{"compound": "ordered Zr0.5Ti0.5Br", "space_group": "P3m1, trigonal", "system": "two-dimensional (2D) nanosheet, 3 monolayers", "method": "PBE+D3(BJ)", "cleavage energy [J/m2]": 0.4}
{"compound": "costibite CoSbS", "space_group": "Pmn21", "system": "(010) surface, 9.6 Å film", "method": "PBEsol", "E_vac − E_F [eV]": 4.3}
{"compound": "zinc-blende indium arsenide", "space_group": "F-43m, cubic", "method": "optB88-vdW", "remark": "doubtful", "longitudinal sound velocity v_l (polycrystalline) [km/s]": 3.672, "aggregate shear-wave velocity V_S [km/s]": 1.805, "θ_D from the mean sound velocity [K]": 194.2, "experiment": "longitudinal speed of sound = 4.2 km/s, transverse speed of sound = 2.35 km/s, Debye temperature = 249 K (sphalerite, 0 K)"}
{"compound": "ordered Sn0.5Ge0.5O2", "space_group": "P-42_1m, tetragonal", "system": "neutral missing Sn atom, 24-atom simulation cell", "method": "PBEsol", "average nearest-neighbor outward relaxation at the defect site [angstrom]": 0.061, "largest atomic shift in the host crystal [angstrom]": 0.090}
{"compound": "ordered AlP0.4As0.6", "space_group": "Cm, monoclinic", "system": "(010) surface, 7.9 Å thin film", "method": "PBEsol", "E_surf [J/m2]": 0.9}
{"compound": "calcium diantimonide (CaSb2)", "space_group": "P2_1/m, monoclinic", "system": "(010) surface, 4.3 Å thin film", "method": "WC", "remark": "doubtful", "E_vac − E_F [eV]": 3.8}
{"compound": "bismuth telluride (Bi2Te3)", "space_group": "R-3m, rhombohedral", "system": "two-dimensional (2D) nanosheet, 2 monolayers", "method": "PBE+D3", "E_vac − E_CBM [eV]": 4.4, "experiment": "Bi2Te3 (R-3m): electron affinity = 5.2 eV"}
{"compound": "ordered Sn0.5Si0.5O2", "space_group": "Pc, monoclinic", "method": "HSE06", "calculated widest gap in the density of states around E_F [eV]": 4.669, "calculated energy gap between occupied and unoccupied states [eV]": 4.669}
{"compound": "HfZr2N3", "space_group": "Immm, orthorhombic", "system": "(001) surface, 14.4 Å thin film", "method": "PBE", "E_vac − E_F [eV]": 2.8}
{"compound": "3R-LaCuO2", "system": "(11-20) surface, 9.5 Å thin film", "method": "PBEsol", "E_vac − E_CBM [eV]": 1.6}
{"compound": "In6Te5S", "system": "two-dimensional (2D) nanosheet", "method": "RPBE", "remark": "doubtful: it includes the strain energy of another functional's geometry", "formation energy from the elements [eV atom⁻¹]": -0.4}
{"compound": "CsY", "system": "(10-10)-cut slab, ~8 Å thick, outermost Cs replaced by K", "method": "LDA", "density of states within about 0.2 eV of the Fermi energy [states/eV per atom]": 1.581}
{"compound": "cobalt aluminide (CoAl)", "space_group": "R-3m, rhombohedral", "system": "(11-20) surface, 8.1 Å thin film", "method": "PBE", "mean distance to the closest neighbouring atom [angstrom]": 2.438, "extent of the slab's atomic coordinates along the surface normal [angstrom]": 6.936, "shortest interatomic distance [angstrom]": 2.351}
{"compound": "gamma′-TiNi3", "method": "PBE", "B_0 [GPa]": 190}
{"compound": "SiSn", "space_group": "P63/mmc", "system": "(0001) surface, 13.8 Å film, hydrogen-capped", "method": "PBEsol", "E_vac − E_CBM [eV]": 4.1}
{"compound": "iron tellurate (Fe2TeO6)", "space_group": "P4_2/mnm, tetragonal", "method": "PBE", "remark": "not the ground state", "a-axis lattice constant [angstrom]": 4.676, "c lattice constant [angstrom]": 8.961, "experiment": "a = 4.601, c = 9.087 Å (diffraction)"}
{"compound": "L12 Ni3Fe", "space_group": "Pm-3m", "system": "(111) surface, 4.0 Å film", "method": "PBE", "density of states within about 0.2 eV of the Fermi energy [states/eV per atom]": 1.114, "spin polarisation in the vicinity of the Fermi level [%]": -69.22, "highest spin moment of any atom [Bohr magnetons]": 2.849}
{"compound": "NiAgCu2Al2", "space_group": "P4mm", "system": "(110) surface, 6.4 Å film", "method": "SevenNet-0 (machine-learned potential)", "E_surf [J/m2]": 1.1}
{"compound": "SiC7", "space_group": "P-43m, cubic", "method": "Tersoff (force field)", "polycrystalline shear modulus in the Voigt-Reuss-Hill approximation [GPa]": 359.1, "VRH-averaged elastic modulus E [GPa]": 803.4, "mixing enthalpy (reference states: C and Si, both in space group Fd-3m) [meV atom⁻¹]": 246.7, "Poisson's ratio (Voigt–Reuss–Hill average)": 0.119, "Vickers hardness (empirical model) [GPa]": 54.23, "longitudinal sound velocity v_l (polycrystalline) [km/s]": 15.49}
{"compound": "Ni3Al5", "space_group": "C2/m, monoclinic", "method": "PBE", "density of states within about 0.4 eV of the Fermi energy [states/eV per atom]": 0.405}
{"compound": "sinoite (disilicon dinitride oxide)", "system": "(110) surface, 4.7 Å thin film", "method": "HSE06@PBE", "calculated minimum direct energy gap [eV]": 4.960}
{"compound": "RuIr", "space_group": "P4/mmm, tetragonal", "system": "(110) surface, 3.8 Å thin film", "method": "PBE", "E_surf [J/m2]": 3.0}
{"compound": "GeAsSe", "space_group": "Pnna, orthorhombic", "system": "two-dimensional (2D) nanosheet, 2 monolayers", "method": "PBEsol+D3(BJ)", "ionization energy [eV]": 5.4}
{"compound": "TiCoNi2Al2", "space_group": "Amm2, orthorhombic", "method": "EAM (force field)", "lowest optical-branch frequency at the BZ center (negative for an imaginary mode) [1/cm]": -72.10}
{"compound": "ordered InAs0.5Sb0.5", "space_group": "P3m1, trigonal", "method": "PBE", "a-axis lattice constant [angstrom]": 4.522, "c lattice constant [angstrom]": 7.441}
{"compound": "GeBiSbTe4", "system": "two-dimensional (2D) nanosheet", "method": "LDA", "remark": "doubtful", "E_vac − E_CBM [eV]": 5.2}
{"compound": "InAlNSb", "space_group": "P3m1", "system": "neutral In-on-Sb antisite, 36-atom cell, from the pure elements", "method": "PET-OMAD-S (machine-learned potential)", "E_f [eV]": 0.8}
{"compound": "TiIrO4", "space_group": "Cmmm, orthorhombic", "system": "(010) surface, 13.0 Å thin film", "method": "MACE-MPA-0 (machine-learned potential)", "E_surf [J/m2]": 0.6}
{"compound": "CdSnTe3", "space_group": "R3m", "system": "(11-20) surface, 6.5 Å film", "method": "PET-OMat-S (machine-learned potential)", "E_surf [J/m2]": 0.2}
{"compound": "GeSi2C3", "space_group": "P3m1, trigonal", "system": "neutral missing C atom (next to 3 Ge and 1 Si), supercell size: 24 atoms, reference: pure elements", "method": "PBE", "E_f [eV]": 2.4}
{"compound": "cupric oxide (CuO)", "space_group": "P4_2/mmc, tetragonal", "system": "(101) surface, 12.8 Å thin film", "method": "r2SCAN", "E_vac − E_F [eV]": 5.4, "experiment": "CuO (C2/c): work function = 5.34 eV (photoelectric threshold of semiconductor, surface possibly not fully clean)"}
{"compound": "vacancy-ordered double perovskite rubidium hexachloropalladate", "space_group": "Fm-3m, cubic", "system": "(111) surface, 22.8 Å thin film", "method": "PBEsol", "ionization energy [eV]": 6.7}